DFT results

| Formula | Space group | Case | Theory | Remark | Result | expt. |
|---|---|---|---|---|---|---|
| K4Cu4Se3S | No. 44 | - | HSE06 hybrid DFT | - | mass density 3.915 g/cm^3; mean NN distance 2.694 Å; lattice parameter along the a axis 4.150 Å; b-axis length 19.30 Å; lattice constant c 7.195 Å; average distance d_avg from Se to the 3 nearest atoms 2.421 Å | - |
| Sr2AuO2I | No. 166 | - | DFT (PBEsol) | without LO-TO splitting | highest phonon wavenumber at q = 0 (without LO–TO splitting) 590 1/cm | - |
| VHfCN | No. 119 | fixed TiHfCN cell | HISS | - | DOS near E_F (about ±0.2 eV) 0.268 states/eV per atom | - |
| Ti6Nb2VZn3 | Cmmm | - | HSE06 hybrid DFT | - | calculated band-gap energy 0.00 eV | - |
| PbGeSTe | No. 8 | - | HSE06 hybrid DFT | - | calculated lowest direct band-gap energy E_dir 0.818 eV | - |
| Cd3SnSe4 | No. 121 | -2% strain applied along the [100] axis | HSE06 hybrid DFT | - | calculated band-gap energy 1.58 eV | - |
| NaSnAlF6 | No. 1 | - | DFT (PBEsol) | - | heat of formation -2.93 eV per atom | - |
| AlHf4N4 | I4/m | at 4 GPa | DFT (PBEsol) | - | cell volume per atom 11.9 A^3/atom | - |
| half-Heusler LiAlGe | - | - | AM05 | - | Voigt–Reuss–Hill shear modulus 53.39 GPa; isotropic Young's modulus in the Voigt–Reuss–Hill (VRH) scheme 123.8 GPa; single-crystal elastic constant C11 122.8 GPa; single-crystal elastic constant C12 29.33 GPa; single-crystal elastic constant C44 58.33 GPa; isotropic Poisson ratio (VRH) 0.159 | - |
| La4LuSc3O12 | No. 2 | - | DFT-LDA | doubtful: it includes the strain energy of another functional's geometry | mixing energy relative to LaLuO3 and LaScO3 in the Pnma structure 6.340 meV per atom | - |
| ordered Rb2Se0.5Te0.5 | No. 166 | (11-20) in-plane biaxial strain of -2.4% | DD-RSH-CAM | - | calculated band-gap energy 3.78 eV | - |
| BeCdHgTe3 | No. 156 | - | r2SCAN meta-GGA | without LO-TO splitting | highest phonon wavenumber at q = 0 (without LO–TO splitting) 460 1/cm | - |
| CaPdAlSi2 | No. 119 | - | mBEEF | - | heat of formation -0.65 eV per atom | - |
| AlZr2Ti | P4/mmm | - | EAM (force field) | - | softest optical mode frequency at q = 0 (negative if unstable) 90.86 1/cm | - |
| Cs2NaInBr4 | No. 10 | fixed Cs2NaInI4 cell | rSCAN | - | calculated band-gap energy 3.41 eV | - |
| Hf2PdIr | Fm-3m | - | r2SCAN meta-GGA | - | DOS near E_F (about ±0.2 eV) 0.739 states/eV per atom | - |
| Ag2HfSe3 | No. 44 | - | DFT-LDA | - | calculated band-gap energy 1.26 eV | - |
| Rb2CaMgAs2 | No. 115 | fixed K2CaMgAs2 cell | HSE06 hybrid DFT | - | calculated band-gap energy 2.02 eV | - |
| D022 VNi3 | - | (001) in-plane biaxial strain of +1.5% | HSEsol | - | cell volume per atom 10.6 A^3/atom | unstrained VNi3 (I4/mmm): volume 11.31 Å³/atom (diffraction) |
| rock-salt InAs | Fm-3m | on the lattice of InP | r2SCAN meta-GGA | - | DOS near E_F (about ±0.2 eV) 0.471 states/eV per atom; mean Fermi velocity ⟨v_F⟩ 8.482 10⁵ m/s; direction-averaged Drude plasma frequency 7.069 eV; ρ_0λ averaged over transport directions 9.665 10⁻¹⁶ Ω m² | - |
| HfCrPt4 | No. 47 | - | DFT (PBEsol) | not the ground state | cell volume per atom 15.3 A^3/atom | - |
| Ba5Te3SSe | No. 8 | +5.4% shear, axes [001] and [010] | r2SCAN meta-GGA | without LO-TO splitting | highest phonon wavenumber at q = 0 (without LO–TO splitting) 183 1/cm | - |
| BaIrNiZn | R3m | - | DFT (PBEsol) | - | softest optical mode frequency at q = 0 (negative if unstable) 51.07 1/cm; basal-plane ρ_e-ph at 300 K 26.82 μΩ·cm; c-axis resistivity due to electron-phonon scattering at 300 K 80.69 μΩ·cm; electron-phonon mass enhancement parameter λ 0.434; mean free path of electrons at 300 K 6.821 nm | - |
| KTlSe3 | No. 36 | - | PET-OMAD-S (machine-learned potential) | - | heat of formation -0.51 eV per atom | - |